According to r2SCAN meta-GGA, AgPt3Sc4 [R-3m] has a lattice parameter along the a axis of 4.680 Å and a c-axis lattice parameter of 22.97 Å.

At the DFT (PBEsol) level, tetragonal perovskite potassium niobate shows a lattice parameter along the a axis of 3.969 Å and a c-axis lattice parameter of 4.067 Å. Measurements on it find a = 3.996, c = 4.063 Å (diffraction).

At the DFT (PBEsol) level, BaH2At [Cm] shows a lattice parameter along the a axis of 6.537 Å, a lattice parameter b of 6.569 Å and a c-axis lattice parameter of 10.34 Å.

At the r2SCAN meta-GGA level, Te on the As site (Te_As) (site 2 of 6) in As6GaIn6Sb [Cm] (substituted fraction x = 1/18) shows a lattice parameter along the a axis of 18.96 Å, a lattice parameter b of 4.359 Å, a c-axis lattice parameter of 10.62 Å, an avg. dopant–NN distance (4 neighbors) of 2.907 Å and a relative change in mean atomic volume of 1.756 %.

At the HSE06 hybrid DFT level, cesium hexachloroplumbate(IV) (Cs2PbCl6) [P-3m1] shows a lattice parameter along the a axis of 7.449 Å, a c-axis lattice parameter of 6.361 Å, a mass density of 3.725 g/cm³, a mean NN distance of 2.799 Å and a shortest interatomic distance of 2.533 Å.

According to r2SCAN+rVV10, Mo on the W site (Mo_W) (site 2 of 2) in NbSe8TaW2 [P3m1] (substituted fraction x = 1/8) has a lattice parameter along the a axis of 3.380 Å, a c-axis lattice parameter of 26.05 Å, an avg. dopant–NN distance (6 neighbors) of 2.549 Å and a relative change in mean atomic volume of 0.049 %.

At the DFT (PBEsol) level, In3Se2 [Fdd2] shows a lattice parameter along the a axis of 12.13 Å, a lattice parameter b of 13.19 Å, a c-axis lattice parameter of 6.263 Å, a mass density of 6.660 g/cm³, a mean NN distance of 2.851 Å and a shortest interatomic distance of 2.827 Å.

At the r2SCAN meta-GGA level, Cu on the Ni site (Cu_Ni) in Ir4Ni [R-3m] (substituted fraction x = 1/7) shows a lattice parameter along the a axis of 2.700 Å, a c-axis lattice parameter of 32.32 Å, an avg. dopant–NN distance (12 neighbors) of 2.651 Å and a relative change in mean atomic volume of 0.210 %.